Co3CuS8 [R-3] by DFT-r2SCAN => lattice constant a 7.869 Å, lattice constant c 9.537 Å
RbCrSe$_2$ [P$\bar{3}$m1], I$_{Se}$ defect, 1/18 substitution by DFT-r2SCAN => lattice constant a 3.879 Å, lattice constant c 7.859 Å, mean distance from the doped site to its 3 nearest neighbours 2.928 Å, change in volume per atom 2.368 %
rocksalt indium nitride [Fm$\bar{3}$m], Pd$_{In}$ defect, 1/16 substitution by DFT-r2SCAN => lattice constant a 4.643 Å, mean distance from the doped site to its 6 nearest neighbours 2.302 Å, change in volume per atom -0.780 %
MnFe$_6$Ga$_6$ [Immm] by DFT-PBEsol => lattice constant a 4.890 Å, lattice constant b 8.245 Å, lattice constant c 8.463 Å
silica [Ibam], Re$_{Si}$ defect (site 1 of 2), 1/12 substitution by DFT-HSE06 => lattice constant a 5.075 Å, lattice constant b 11.19 Å, lattice constant c 8.765 Å, mean distance from the doped site to its 4 nearest neighbours 1.875 Å, change in volume per atom 1.586 %
ordered In$_{0.25}$Ga$_{0.75}$N [R3m] by DFT-HSE06 => lattice constant a 3.265 Å, lattice constant c 32.19 Å
FeCoB$_2$ [Amm2], Ni$_{Co}$ defect, doped with 16.7% nickel, biaxially strained by +2% in the ordered crystal's own (100) plane by DFT-PBEsol => lattice constant a 2.941 Å, lattice constant b 2.887 Å, lattice constant c 7.401 Å, mean distance from the doped site to its 7 nearest neighbours 2.149 Å, change in volume per atom 0.118 %
InAl$_3$N$_3$P [Pm] by DFT-r2SCAN => lattice constant a 5.580 Å, lattice constant b 3.367 Å, lattice constant c 5.843 Å
indium germanate [I4$_1$/amd], Mo$_{In}$ defect, 1/8 substitution by DFT-r2SCAN => lattice constant a 6.906 Å, lattice constant c 9.726 Å, mean distance from the doped site to its 2 nearest neighbours 2.104 Å, change in volume per atom -0.074 %
MgScTa [Fmm2] by DFT-PBEsol => lattice constant a 4.107 Å, lattice constant b 4.121 Å, lattice constant c 14.42 Å, density 6.811 g/cm³, mean distance to the nearest neighbour 2.909 Å, mean distance from Mg to its 12 nearest neighbours 3.143 Å
CaPSe$_3$ [P2$_1$/c] by DFT-PBEsol => lattice constant a 6.817 Å, lattice constant b 7.446 Å, lattice constant c 11.45 Å, density 4.256 g/cm³, mean distance to the nearest neighbour 2.355 Å, β of the conventional cell 124.2 ° [lab value: a = 6.859 Å (single crystal, single-crystal X-ray diffraction, on the paper's own axes)]
thulium vanadate [I4$_1$/a] by DFT-PBEsol => lattice constant a 4.985 Å, lattice constant c 10.98 Å, density 6.911 g/cm³, mean distance to the nearest neighbour 1.824 Å, shortest distance between two atoms 1.725 Å
Cs$_3$GaP$_2$ [P2$_1$/c], Cd$_{Ga}$ defect (site 1 of 2), 1/8 substitution by DFT-r2SCAN => lattice constant a 11.31 Å, lattice constant b 8.695 Å, lattice constant c 19.17 Å, mean distance from the doped site to its 3 nearest neighbours 2.511 Å, change in volume per atom 0.664 %
platinum [I4/mmm] by DFT-r2SCAN => lattice constant a 3.377 Å, lattice constant c 2.713 Å, density 20.94 g/cm³, mean distance to the nearest neighbour 2.713 Å, shortest distance between two atoms 2.713 Å [lab value: Pt (Fm-3m): density = 21.37 g/cm³ (298 K)]
Y$_2$Sb [I4/mmm] by DFT-r2SCAN => lattice constant a 4.446 Å, lattice constant c 17.02 Å
SrBi$_2$Al$_2$O$_7$ [R32], Pb$_{Bi}$ defect, 1/8 substitution by DFT-HSE06 => lattice constant a 5.452 Å, lattice constant c 23.49 Å, mean distance from the doped site to its 3 nearest neighbours 2.088 Å, change in volume per atom 0.552 %
Pb$_3$S$_2$Te [P$\bar{1}$], Sb$_{Te}$ defect, 1/4 substitution by DFT-r2SCAN => lattice constant a 4.339 Å, lattice constant b 7.474 Å, lattice constant c 11.53 Å, mean distance from the doped site to its 6 nearest neighbours 3.116 Å, change in volume per atom -0.819 %
Mg$_2$Sn$_2$P$_3$As [C2], Se$_{P}$ defect (site 1 of 2), 1/12 substitution by DFT-r2SCAN => lattice constant a 13.29 Å, lattice constant b 5.892 Å, lattice constant c 5.996 Å, mean distance from the doped site to its 4 nearest neighbours 2.673 Å, change in volume per atom 1.157 %
TiPt$_4$ [Imma] by DFT-r2SCAN => lattice constant a 3.956 Å, lattice constant b 5.487 Å, lattice constant c 14.23 Å, density 17.81 g/cm³, mean distance to the nearest neighbour 2.678 Å, shortest distance between two atoms 2.646 Å
TiIr4Zn2Ga [P4/mmm] by DFT-r2SCAN => lattice constant a 4.261 Å, lattice constant c 6.089 Å
wurtzite GaN [P63mc], Se substituting for Ga, 1 in 18 by DFT-PBEsol => lattice constant a 3.200 Å, lattice constant c 5.233 Å, mean distance from the doped site to its 4 nearest neighbours 2.186 Å, change in volume per atom 2.092 %
MgCd$_5$Te$_6$ [P$\bar{4}$m2], I$_{Te}$ defect (site 1 of 3), 1/12 substitution by DFT-r2SCAN => lattice constant a 4.670 Å, lattice constant c 19.76 Å, mean distance from the doped site to its 4 nearest neighbours 3.075 Å, change in volume per atom 2.584 %
Ni3GaTe2, sheet by DFT-r2SCAN => lattice constant a 3.957 Å, height between the outermost atoms 4.980 Å
Hf3Zr3Co4Si6 [Amm2], Ru substituting for Co (site 2 of 2), 1 in 12 by DFT-r2SCAN => lattice constant a 12.82 Å, lattice constant b 3.824 Å, lattice constant c 9.990 Å, mean distance from the doped site to its 4 nearest neighbours 2.385 Å, change in volume per atom 0.718 %
TaMo$_2$CrN$_2$ [P4mm], S$_{N}$ defect (next to 4 Cr, 1 Mo and 1 Ta), 1/8 substitution by DFT-r2SCAN => lattice constant a 3.084 Å, lattice constant c 7.775 Å, mean distance from the doped site to its 6 nearest neighbours 2.326 Å, change in volume per atom 3.778 %
LiTl2TiCl6 [R-3], In substituting for Tl, 1 in 8 by DFT-r2SCAN => lattice constant a 7.039 Å, lattice constant c 17.07 Å, mean distance from the doped site to its 12 nearest neighbours 3.503 Å, change in volume per atom 0.209 %
Ba4GeTeI2 [P2/m], Si substituting for Ge, 1 in 4 by DFT-r2SCAN => lattice constant a 8.689 Å, lattice constant b 4.977 Å, lattice constant c 8.793 Å, mean distance from the doped site to its 6 nearest neighbours 3.283 Å, change in volume per atom -0.053 %
ordered inverse spinel magnesium orthotitanate, Sb$_{Mg}$ defect (4-fold site), 1/8 substitution by DFT-HSE06 => lattice constant a 6.033 Å, lattice constant c 8.525 Å, mean distance from the doped site to its 4 nearest neighbours 2.107 Å, change in volume per atom 3.726 %
hafnium ditelluride [P$\bar{3}$m1], Ta$_{Hf}$ defect, doped with 11.1% tantalum and biaxially strained by -2.4% in the (0001) plane by rev-vdW-DF2 => lattice constant a 3.841 Å, lattice constant c 6.761 Å, mean distance from the doped site to its 6 nearest neighbours 2.824 Å, change in volume per atom -0.297 %
LaCoGe$_3$ [I4mm], Ga$_{Ge}$ defect (5-fold site), 1/15 substitution by DFT-r2SCAN => lattice constant a 4.339 Å, lattice constant c 9.856 Å, mean distance from the doped site to its nearest neighbour 2.335 Å, change in volume per atom -0.069 %
LaZnNiGe$_2$ [I$\bar{4}$m2], In$_{Zn}$ defect, 1/5 substitution by DFT-r2SCAN => lattice constant a 4.204 Å, lattice constant c 10.49 Å, mean distance from the doped site to its 4 nearest neighbours 2.608 Å, change in volume per atom 1.986 %
NbFeNiGa [I-4m2] by DFT-PBEsol => lattice constant a 3.849 Å, lattice constant c 6.874 Å